- NaAgZnSnS4 (I-4), +2% equibiaxial strain in (100): TASK computed smallest direct gap 2.099 eV
- ordered Zr0.75Ti0.25CoGe (Pm): DFT-LDA density of states within about 0.4 eV of the Fermi level 0.743 states/eV per atom
- MnHgTe2 (R-3m), spins tetrahedral: HSE computed band gap 0.00 eV
- Re3Pt12Cu (P4/mmm): PET-OMat-S (machine-learned potential) volume 15.3 Å³/atom
- Cd3Be5S4Se4 (P3m1), under 8 GPa pressure: r²SCAN+D4 volume 17.6 Å³/atom
- FeCo2Sn (P4/mmm): DFT-LDA (remark: doubtful: it relaxed to a cell whose proportions differ from the given one's by over 8%) net moment 1.05 μB/atom; vs experiment: FeCo2Sn (Fm-3m): saturation moment per atom 1.295 μB (film, 5 K, magnetometry)
- MgTiSi2O7 (C2): HSE06+BSE binding energy of the lowest direct exciton 1.291 eV, energy of the lowest bright exciton 3.741 eV, onset of strong absorption (10 per μm) 4.072 eV, reflectance at 589 nm 10.75 %, refractive index at 589 nm 1.976
- LaRuGeSi (P21/m): GGA-PBEsol density of states within about 0.2 eV of the Fermi level 0.403 states/eV per atom, shear modulus (Hill average) 60.14 GPa, Young's modulus (Hill average) 154.9 GPa, Poisson's ratio (Hill average) 0.288, longitudinal speed of sound in a polycrystal 5.245 km/s, transverse speed of sound in a polycrystal 2.861 km/s
- MoPt4Ni4 (I4/mmm): PET-OMat-S (machine-learned potential) (remark: without LO-TO splitting) top optical phonon 205 cm-1
- LaZrPt2Ge2 (P-3m1), on the lattice of LaZrNi2Ge2: GGA-PBEsol density of states within about 0.2 eV of the Fermi level 0.460 states/eV per atom
- Cr2Cu2SbS6 (C2/m), up-up-down spin configuration: DFT-LDA net moment 0.13 μB/atom
- NaCl3 (R-3m): r²SCAN energy of formation -1.04 eV/atom
- InSeS (C2/m): vdW-DF2 (remark: without LO-TO splitting) top optical phonon 263 cm-1
- Li2InBiBr6 (R-3): optB86b-vdW (remark: doubtful: it includes the strain energy of another functional's geometry) energy of formation -1.29 eV/atom
- Mo7Co6 (R-3m), +1.5% [1-100] uniaxial strain: r²SCAN computed band gap 0.00 eV
- CdAl2B6 (P6/mmm): AM05 density of states within about 0.2 eV of the Fermi level 0.106 states/eV per atom